Q: What does r2SCAN+D3(BJ) give for phenanthrene (C14H10) (remark: doubtful)?
A: The electron band mass is 2.81 mₑ.

Q: What does DFT-r2SCAN give for La4NiPdN4 [Cmmm] (+2.4% biaxial strain in the (001) plane)?
A: The longest Pd–X distance (X = first-shell neighbor) is 2.121 Å and the (001) out-of-plane strain is -1.569 %.

Q: What does DFT-r2SCAN give for tetragonal Sr3Sc2O7 [I4/mmm] (+1.5% biaxial strain in the (001) plane, other dimensions held)?
A: The calculated energy gap is 0.0 eV.

Q: What does BLYP give for tetragonal Hf4NbFe5 [P4/mmm] (spins ferromagnetic)?
A: The net magnetization is 0.1 μ_B/atom.

Task: estimate the PET-OMat-S+D3(BJ) (machine-learned potential) result for trigonal In4Al2PAs5 [P3m1].
Answer: mean atomic volume 26 Å^3/atom

Q: What does MACE-MPA-0 (machine-learned potential) give for tetragonal Ta3Ru [P4/mmm] (+0.75% biaxial strain in the (001) plane)?
A: The mean atomic volume is 17 Å^3/atom.

Q: What does DFT-PBEsol give for TlSe-type In0.5Ga0.5Se [I4/mcm] (+1.6% uniaxial strain along [110])?
A: The strain-induced change in total energy is 0.721 meV atom⁻¹ and the σ (uniaxial, tension positive) is 0.584 GPa.

Task: estimate the HSEsol result for tetragonal Sc2Ni9Ga [P4/mmm].
Answer: density of electronic states g(E) within roughly 0.4 eV on either side of the Fermi level 0.230 states/eV per atom, electron spin polarization in an energy window around EF -38.96 % and highest spin magnetic moment among all atomic sites 0.632 μB

Q: What does DFT-r2SCAN give for orthorhombic VNiSi [Pnma] (+1.2% uniaxial strain along [001])?
A: The unit-cell edge length a is 5.980 Å, the length of lattice vector b is 3.460 Å, the c is 6.970 Å, the D_calc is 6.343 g/cm3, the average nearest-neighbor distance is 2.334 Å and the distance from silicon to the closest atom in its first coordination shell is 2.249 Å.
As measured, VNiSi (Pnma) has a = 5.956 Å (powder, Guinier X-ray diffraction, on the paper's own axes).

Task: estimate the rVV10 result for triclinic C28H14Cl2N4 [P-1] (+2.25% biaxial strain in the (001) plane, other dimensions held) (remark: doubtful: the gap is so narrow that the bands may be crossed or inverted).
Answer: calculated energy gap 0.1 eV

Task: estimate the DFT-r2SCAN result for trigonal Nb2Ti3V4 [P-3m1] (+2% biaxial strain in the (0001) plane, other dimensions held).
Answer: density of electronic states g(E) within roughly 0.2 eV on either side of the Fermi level 1.187 states/eV per atom, strain-induced change in total energy 12.05 meV atom⁻¹ and average of the two in-plane principal stresses (tension taken as positive) 5.818 GPa

Task: estimate the DFT-r2SCAN result for trigonal Bi2CF2 [P-3m1] (remark: doubtful: it includes the strain energy of another functional's geometry).
Answer: formation energy -0.6 eV atom⁻¹

Q: What does LDA+SOC give for Y2FeAu [P4/mmm] (remark: doubtful)?
A: The net magnetization is 0.0 μ_B/atom.

Q: What does DFT-PBEsol give for Ba3As2S8 [P-3m1] (+1.5% biaxial strain in the (0001) plane, other dimensions held)?
A: The median ħω of optical transitions is 5.627 eV, the strain-induced change in total energy is 2.757 meV atom⁻¹ and the average of the two in-plane principal stresses (tension taken as positive) is 1.182 GPa.

Task: estimate the DFT-HSE06 result for NbCrPt6 [P-6m2].
Answer: mean atomic volume 15 Å^3/atom

Task: estimate the rMS-RPBEl result for orthorhombic Ag2Al [Cmmm] (+0.5% uniaxial strain along [010]).
Answer: calculated energy gap 0.0 eV

Q: What does DFT-r2SCAN give for rhombohedral CaSnCl6 [R-3] (on the lattice of CaTiCl6)?
A: The B0 is 32 GPa.

Task: estimate the MGGAC result for Fr2AgCl6 [Fm-3m] (at 1.5 GPa).
Answer: density of electronic states g(E) within roughly 0.2 eV on either side of the Fermi level 0.514 states/eV per atom

Task: estimate the DFT-HSE06 result for hexagonal PdNi7 [P-6m2] (remark: doubtful: the cell isn't fully relaxed).
Answer: mean atomic volume 12 Å^3/atom

Task: estimate the DFT-HSE06 result for rhombohedral Be2Mg3Se2Te3 [R3m].
Answer: calculated energy gap 2.2 eV

Task: estimate the DFT-PBEsol result for orthorhombic Fe2PtNi5 [Cmmm] (+1.5% biaxial strain in the (001) plane).
Answer: unit-cell edge length a 7.247 Å, length of lattice vector b 7.249 Å, c 3.480 Å, D_calc 10.90 g/cm3, average nearest-neighbor distance 2.481 Å and distance from nickel to the closest atom in its first coordination shell 2.451 Å

Q: What does TPSS give for trigonal Ba2CoZnO2S2 [P3m1]?
A: The net magnetization is 0.4 μ_B/atom.

Q: What does WC give for Ag3SeH [Pm-3m]?
A: The calculated energy gap is 0.0 eV.

Q: What does LDA+U give for Sr2TiSnO6 [Pmm2] (remark: doubtful)?
A: The calculated energy gap is 2.2 eV.